SrCuBi (space group P6₃/mmc, hexagonal)
functional: DFT-r2SCAN
mean atomic volume: 27.7 Å³ per atom

Sc₃AlO₆ (space group Cmc2₁, orthorhombic)
functional: DFT-r2SCAN
mean atomic volume: 10.9 Å³ per atom

Mg₄TeSe₂S (space group R-3m, rhombohedral)
functional: r2SCAN+rVV10
mean atomic volume: 20.9 Å³ per atom

KTlGeS₃ (space group C2/m, monoclinic)
functional: r2SCAN+rVV10
mean atomic volume: 27.1 Å³ per atom

AgHg₂AlS₄ (space group I-42m, tetragonal)
functional: DFT-r2SCAN
mean atomic volume: 23.5 Å³ per atom

CaCdZn₂Se₄ (space group I-4, tetragonal)
functional: r2SCAN+rVV10
mean atomic volume: 26.6 Å³ per atom

Sc₂BiSe (space group P6₃/mmc, hexagonal)
functional: vdW-DF-cx
mean atomic volume: 22.9 Å³ per atom

Ba₃Mo₂O₈ (space group C2, monoclinic)
functional: r2SCAN+U
mean atomic volume: 16.9 Å³ per atom

BaHgIn (space group Imm2, orthorhombic)
functional: DFT-r2SCAN
mean atomic volume: 32.3 Å³ per atom

perovskite Sc₃AlN
functional: DFT-r2SCAN
mean atomic volume: 17.1 Å³ per atom

AgHg2InTe4 (space group I-42m)
functional: HSE06+D3
mean atomic volume: 32.9 Å³ per atom

SrAl₃Si (space group I4mm, tetragonal)
functional: DFT-r2SCAN
mean atomic volume: 21.2 Å³ per atom

PrMgGa (space group P-62m, hexagonal)
functional: DFT-r2SCAN
mean atomic volume: 24.6 Å³ per atom
expt.: volume 24.39 Å³/atom (diffraction)

Mn₂Ti₃O₈ (space group C2/m, monoclinic)
functional: r2SCAN+U
mean atomic volume: 11.3 Å³ per atom

ordered W₀.₈₇₅Mo₀.₁₂₅Se₂ (space group P-6m2, hexagonal)
functional: r2SCAN+rVV10
mean atomic volume: 20.7 Å³ per atom

K₂HfF₆ (space group C2/c, monoclinic)
functional: r2SCAN0
mean atomic volume: 14.1 Å³ per atom

Cu4Au3Al (space group Immm)
functional: DFT-r2SCAN
mean atomic volume: 14.1 Å³ per atom

Hg2ZnSe2S (space group Cmc21)
functional: r2SCAN+rVV10
mean atomic volume: 25.4 Å³ per atom

Hf₂Ga₃ (space group Fdd2, orthorhombic)
functional: DFT-r2SCAN
mean atomic volume: 17.3 Å³ per atom
expt.: volume 17.53 Å³/atom (diffraction)

LiLa2FeO6 (space group R-3)
functional: DFT-r2SCAN
mean atomic volume: 11.2 Å³ per atom

NiTe₂O₅ (space group Pnma, orthorhombic)
functional: r2SCANh
mean atomic volume: 14.3 Å³ per atom
expt.: volume 14.20 Å³/atom (diffraction)

Sr₇Pb₃N₂ (space group Pmna, orthorhombic)
functional: DFT-r2SCAN
mean atomic volume: 29.7 Å³ per atom

CaGa₂O₄ (space group P2₁, monoclinic)
functional: r2SCAN+rVV10
mean atomic volume: 13.2 Å³ per atom
expt.: CaGa2O4 (P21/c): volume 13.29 Å³/atom (diffraction)

Ru₃ZnSi₂ (space group P4/mmm, tetragonal)
functional: DFT-r2SCAN
mean atomic volume: 12.7 Å³ per atom

EuGe2-type CaSi₂ (space group P-3m1, trigonal)
functional: rev-vdW-DF2
mean atomic volume: 21.2 Å³ per atom
expt.: volume 22.25 Å³/atom (diffraction)

WMo2O6 (space group P42/mnm)
functional: DFT-HSE06
mean atomic volume: 11.5 Å³ per atom

Ag₂CdZn₃Ga₂Se₈ (space group P1, triclinic)
functional: DFT-r2SCAN
mean atomic volume: 24.5 Å³ per atom

Li₂ZnSiSe₄ (space group I-42m, tetragonal)
functional: r2SCAN+rVV10
mean atomic volume: 22.1 Å³ per atom

LiZnInF₆ (space group P321, trigonal)
functional: DFT-r2SCAN
mean atomic volume: 11.7 Å³ per atom

K₄U₅O₁₅(TeO₃)₂ (space group P-1, triclinic)
functional: DFT-r2SCAN
mean atomic volume: 17.1 Å³ per atom

Rb₂HgAsBr₆ (space group Fm-3m, cubic)
functional: DFT-r2SCAN
mean atomic volume: 34.1 Å³ per atom

W₂B (space group I4/m, tetragonal)
functional: DFT-r2SCAN
mean atomic volume: 12.3 Å³ per atom
expt.: W2B (I4/mcm): volume 12.26 Å³/atom (diffraction)